Simulation summary

AM05 predicts that Ba2Al4Si3As (P-4m2, no. 115) has a density of states within about 0.2 eV of the Fermi energy of 0.324 states/eV per atom.
HSE06 predicts that Bi2O2S (bismuth oxysulfide) (Pnnm, no. 58) has a computed band gap E_g of 1.6 eV.
MACE-MPA-0 (machine-learned potential) gives Ca2LaNbO6 (C2/m, no. 12) a formation enthalpy of -3.1 eV/atom.
PET-MAD-S 1.6 (machine-learned potential) gives GaB2NSb2 (P3m1) a stiffness matrix element C44 of 55.51 GPa, a Poisson's ratio (Voigt–Reuss–Hill average) of 0.221, a speed of sound (longitudinal, polycrystalline) of 5.740 km/s, an aggregate shear-wave velocity V_S of 3.435 km/s and an elastic Debye temperature θ_D of 446.9 K.
HSE06 gives Al5Sb2As3 (Cm, no. 8) (remark: doubtful: it includes the strain energy of another functional's geometry) a formation enthalpy of -0.5 eV/atom.
HSE06 gives NiAlAs (F-43m) a formation enthalpy of -0.5 eV/atom.
HSE12s predicts that NdHI2 (P63/mmc, no. 194) (at the lattice parameters of LaHI2) has a maximum local spin moment of 2.865 μ_B.
r²SCAN+rVV10 predicts that Sb4AlNAs4 (I-4, no. 82) has a computed band gap E_g of 0.0 eV.
r²SCAN+SOC gives Ta2NbWRu2 (Cmmm) (at 10 GPa) a density of states within about 0.2 eV of the Fermi energy of 0.599 states/eV per atom.
HSE06 gives Pb2CaBiBr2Cl (P4/mmm, no. 123) a density of states within about 0.2 eV of the Fermi energy of 0.111 states/eV per atom, a Hill shear modulus of 13.08 GPa, an E_Hill of 34.43 GPa, a stiffness matrix element C11 of 71.75 GPa, a stiffness matrix element C12 of 14.13 GPa and a stiffness matrix element C13 of 11.14 GPa.
optB88-vdW predicts that B19 VPt (uniaxial strain ε = +1.6% along [010]) has an average volume per atom of 14 A^3/atom. When unstrained VPt (P4/mmm) is measured, the volume is 14.08 Å³/atom (diffraction).
PBEsol gives HgBe3S2Se2 (Pmm2, no. 25) ((001) biaxial strain, ε_∥ = +1.6%, ε_⊥ = 0) a lowest zone-centre optic mode frequency (negative when imaginary) of 35.74 cm⁻¹, a direction-averaged optical dielectric constant of 6.987 and an isotropically averaged refractive index n(λ → ∞) of 2.643.
vdW-DF-cx predicts that antiperovskite La3AlN (Pm-3m, no. 221) has an average volume per atom of 26 A^3/atom.
CHGNet 0.3.0 (machine-learned potential) gives La2Sc3P4As (Imm2, no. 44) (biaxial ε_∥ = +1.6%, (010) plane) (remark: without LO-TO splitting) a top zone-centre optical mode of 244 cm⁻¹.
optPBE-vdW predicts that AgCuBi2S2Te2 (C2, no. 5) has an average volume per atom of 31 A^3/atom.
PET-OMat-S (machine-learned potential) predicts that MnFe3Al6 (Amm2, no. 38) has an average volume per atom of 13 A^3/atom.